crystal; symmetry; system; functional; remark; work function [eV]; lab value
hcp Mg; -; (0001)-oriented surface, 10.3 Å film; PBE+D3(BJ); -; 3.78; work function 3.86 eV (hcp, (0001) face)
trigonal PtSSe; P3m1, No. 156; 2D sheet, 5 layers; rev-vdW-DF2; doubtful; 4.61; -
cubic MoCoSi; F-43m, No. 216; (110)-oriented surface, 5.8 Å film; GGA-PBEsol; -; 4.81; -
orthorhombic RuNi2Si6; Immm, No. 71; (001)-oriented surface, 5.8 Å film; GGA-PBE; -; 4.98; -
Be2B; -; film with its surfaces parallel to the (111) planes, about 11 Å thick, with Ti for the outermost Be; GGA-PBEsol; -; 3.89; -
InGaBi2; P-4m2; (001) surface, 4.7 Å film; LDA; doubtful: the k-mesh, or the interpolation on it, may be too coarse; 4.73; -
orthorhombic NiSi; Pnma, No. 62; (001)-oriented surface, 5.6 Å film; r²SCAN; -; 4.30; NiSi (Pnma): work function 4.82 eV
Cu3Zn; R-3m; (11-20) surface, 5.1 Å film; GGA-PBE; -; 4.33; -
AuBi2; -; film with its surfaces parallel to the (111) planes, about 8 Å thick, with Sn for the outermost Bi; GGA-PBE; -; 4.01; -
tetragonal Ag2CoSn; P4/nmm, No. 129; (100)-oriented surface, 8.2 Å film; GGA-PBEsol; -; 4.52; -
zinc-blende NbN; -; (110)-oriented surface, 11.8 Å film; LDA; -; 4.48; NbN (phase not stated): work function 3.92 eV
cubic Fe3Ge; Pm-3m, No. 221; (111)-oriented surface, 10.5 Å film; GGA-PBE; -; 4.59; -
orthorhombic FeNiB2; Pmc21, No. 26; (010)-oriented surface, 3.9 Å film; GGA-PBEsol; -; 5.29; -
SnCu; -; film with its surfaces parallel to the (10-10) planes, about 11 Å thick, with Bi for the outermost Sn; GGA-PBEsol; -; 4.21; -
B1 CdS; -; (110)-oriented surface, 5.7 Å film; r²SCAN; -; 4.87; CdS (P63mc): work function 4.7 eV
HfSTe; P3m1; sheet, 1 layer; LDA; -; 4.91; -
orthorhombic TiCoSi; Pnma, No. 62; (010)-oriented surface, 5.5 Å film; GGA-PBE; -; 4.46; -
Mn2B; I4/mcm; (101) surface, 6.4 Å film; r²SCAN; doubtful; 4.51; -
Si5C; P3m1; (11-20) surface, 7.2 Å film; GGA-PBEsol; -; 4.77; -
HfTiSi; Cmcm; (001) surface, 10.7 Å film; r²SCAN; -; 3.88; -
orthorhombic CoCuAl2; Pmn21, No. 31; (010)-oriented surface, 9.4 Å film; GGA-PBEsol; -; 4.37; -
hexagonal MoPH; P-6m2, No. 187; (11-20)-oriented surface, 6.1 Å film; GGA-PBE; -; 4.58; -
MgO; -; film with its surfaces parallel to the (001) planes, about 8 Å thick, with Se for the outermost O; LDA; -; 4.93; -
alpha-Ti; P63/mmc; (0001) surface, 11.5 Å film; r²SCAN; -; 4.59; work function 4.45 eV ((0001) face)
half-Heusler MnNiAs; -; (110)-oriented surface, 8.0 Å film; GGA-PBE; -; 4.32; -
ZrSiC2; P63mc; (11-20) surface, 4.9 Å film; GGA-PBE; -; 3.23; -
cubic LaB6; Pm-3m, No. 221; (110)-oriented surface, 14.7 Å film; PBE+D3; -; 5.04; work function 2.84 eV (single crystal, (110) face, 300 K, field-emission retarding potential)
Ni2GeSi; Pmc21; (010) surface, 5.6 Å film; GGA-PBEsol; -; 4.52; -
cubic Ir2P; Fm-3m, No. 225; (111)-oriented surface, 9.7 Å film; GGA-PBE; -; 4.95; -
MnPtSb; F-43m; (110) surface, 11.0 Å film; LDA; -; 4.68; -
FeSi-type RuGe; -; (001)-oriented surface, 7.3 Å film; LDA; -; 4.94; -
hexagonal In; P63/mmc, No. 194; (0001)-oriented surface, 19.4 Å film; PBEsol+D3(BJ); -; 3.90; In (I4/mmm): work function 4.09 eV (polycrystal, photoelectric effect)